Simulation summary

When cubic KMn2F6 in Fm-3m is calculated with r2SCAN, the largest atomic moment is 3.82 μB, the magnetisation is 0.82 T, the size of the spin polarisation at Fermi level is 100 % and the lead of parallel spins over the best other order is 23 meV per magnetic atom.
We ran r2SCAN+U on La2CoMnO6 in R-3 and found that its largest atomic moment is 2.76 μB, its magnetisation is 0.59 T and its lead of parallel spins over the best other order is 11 meV per magnetic atom. Experimentally, La2CoMnO6 (P21/c) has a saturation moment per atom of 0.568 μB (powder, 5 K, vibrating-sample magnetometry at 5 T).